Simulation summary

- SrCu5 (F-43m), in the unit cell of SrAu5: PET-OMAD-S (machine-learned potential) lowest zone-center optical phonon frequency (negative if imaginary) -56.50 cm^-1
- AsS2 (C2/m): HSE06+D3(BJ) lowest zone-center optical phonon frequency (negative if imaginary) -140.8 cm^-1
- Mn2AlGe (I4mm), +2% strain applied along the [110] axis: LDA lowest zone-center optical phonon frequency (negative if imaginary) 105.8 cm^-1
- Mg6SeTe5 (R3), (10-10) in-plane biaxial strain of +3%, no out-of-plane cell relaxation: PET-OMat-S (machine-learned potential) lowest zone-center optical phonon frequency (negative if imaginary) 44.69 cm^-1
- Cu2ZnSnS4 (copper zinc tin sulphide) (I-42m): GGA-PBEsol lowest zone-center optical phonon frequency (negative if imaginary) 73.29 cm^-1, directionally averaged lattice thermal conductivity κL at 300 K 13.25 W/mK, in-plane (⊥ c) lattice thermal conductivity at 300 K 13.74 W/mK, lattice thermal conductivity κL along c at 300 K 12.27 W/mK, mean κ_lat of the monoisotopic crystal at T = 300 K 13.54 W/mK; vs measured: thermal conductivity 3 W/(m K) (300 K, measured total conductivity of a poor electrical conductor)
- GaAl3PAs3 (Cm): GGA-PBEsol lowest zone-center optical phonon frequency (negative if imaginary) 66.74 cm^-1, relative permittivity εr (electronic contribution, averaged over directions) 9.993, orientationally averaged refractive index in the long-wavelength limit 3.161
- Ti4C2SbAs (P-6m2): PET-OMat-S (machine-learned potential) lowest zone-center optical phonon frequency (negative if imaginary) 90.93 cm^-1
- Cs4Na4PoTe3 (I4mm): PET-MAD-S 1.6 (machine-learned potential) lowest zone-center optical phonon frequency (negative if imaginary) 35.15 cm^-1
- In3SbTe2 (indium antimony telluride) (Immm), at 1.5 GPa: r²SCAN lowest zone-center optical phonon frequency (negative if imaginary) 49.86 cm^-1
- La2Ag2Al (Immm): LDA lowest zone-center optical phonon frequency (negative if imaginary) 60.35 cm^-1
- BiLuO3 (R3c): r²SCAN lowest zone-center optical phonon frequency (negative if imaginary) 72.28 cm^-1, directionally averaged lattice thermal conductivity κL at 300 K 3.635 W/mK, in-plane (⊥ c) lattice thermal conductivity at 300 K 3.648 W/mK, mean κ_lat of the monoisotopic crystal at T = 300 K 3.635 W/mK
- RbLiGa2S4 (I-4): GGA-PBEsol lowest zone-center optical phonon frequency (negative if imaginary) 62.70 cm^-1
- rock-salt InN (Fm-3m), -0.8% biaxial strain in the (110) plane: GFN1-xTB (tight binding) lowest zone-center optical phonon frequency (negative if imaginary) 254.7 cm^-1
- TiTa2Nb3 (P4/mmm), -3% strain applied along the [110] axis: GGA-PBEsol lowest zone-center optical phonon frequency (negative if imaginary) 50.14 cm^-1
- C3S2 (tricarbon disulfide) (Cmce), at 0.5 GPa: LDA (remark: doubtful: it relaxed to a cell whose proportions differ from the given one's by over 8%) lowest zone-center optical phonon frequency (negative if imaginary) 42.91 cm^-1
- C40 vanadium disilicide, biaxially strained by -1% in the (11-20) plane: HSE06 lowest zone-center optical phonon frequency (negative if imaginary) 166.5 cm^-1
- AgFeI4 (I-4): GGA-PBEsol (remark: not the ground state) lowest zone-center optical phonon frequency (negative if imaginary) 28.85 cm^-1
- Zn2PAt (I-42d): r²SCAN lowest zone-center optical phonon frequency (negative if imaginary) 46.37 cm^-1, relative permittivity εr (electronic contribution, averaged over directions) 7.369, orientationally averaged refractive index in the long-wavelength limit 2.715
- Zr2TiTe6 (R-3): r2SCAN+rVV10 lowest zone-center optical phonon frequency (negative if imaginary) 67.92 cm^-1
- TiAuIn2 (P4/mmm), -1.2% strain applied along the [001] axis: HSE06 lowest zone-center optical phonon frequency (negative if imaginary) 54.83 cm^-1
- ordered ZnS0.75Se0.25 (Pmn21): r²SCAN lowest zone-center optical phonon frequency (negative if imaginary) 63.29 cm^-1
- Ni3Ge (P63/mmc): GGA-PBEsol lowest zone-center optical phonon frequency (negative if imaginary) 51.09 cm^-1
- CuZnHgBTe4 (I-4): GGA-PBEsol lowest zone-center optical phonon frequency (negative if imaginary) 37.16 cm^-1
- CoTe5 (P2/m), at 1 GPa: GGA-PBEsol lowest zone-center optical phonon frequency (negative if imaginary) -60.96 cm^-1
- PbSbO2Br (I4mm): GGA-PBEsol lowest zone-center optical phonon frequency (negative if imaginary) 72.46 cm^-1, directionally averaged lattice thermal conductivity κL at 300 K 2.580 W/mK, in-plane (⊥ c) lattice thermal conductivity at 300 K 3.523 W/mK, lattice thermal conductivity κL along c at 300 K 0.696 W/mK, mean κ_lat of the monoisotopic crystal at T = 300 K 2.587 W/mK
- ZnSnO3 (Amm2): MACE-MPA-0 (machine-learned potential) lowest zone-center optical phonon frequency (negative if imaginary) 40.93 cm^-1
- ZrTiGeS6 (P3m1): rVV10 lowest zone-center optical phonon frequency (negative if imaginary) 26.74 cm^-1
- Cs2PdS2 (Immm): PET-OMAD-S (machine-learned potential) lowest zone-center optical phonon frequency (negative if imaginary) 52.58 cm^-1
- InGa5P3Sb3 (P3m1), in the unit cell of InAl5P3Sb3: HSE06 lowest zone-center optical phonon frequency (negative if imaginary) 30.51 cm^-1
- Mo2W2Se7S (Cm), -1% strain applied along the [001] axis: rVV10 lowest zone-center optical phonon frequency (negative if imaginary) 22.84 cm^-1
- YInS2 (R-3m), in the unit cell of ScInS2: MACE-MPA-0 (machine-learned potential) lowest zone-center optical phonon frequency (negative if imaginary) 58.14 cm^-1
- CuO (copper monoxide) (P42/mmc): PET-MAD-S 1.6 (machine-learned potential) lowest zone-center optical phonon frequency (negative if imaginary) 170.2 cm^-1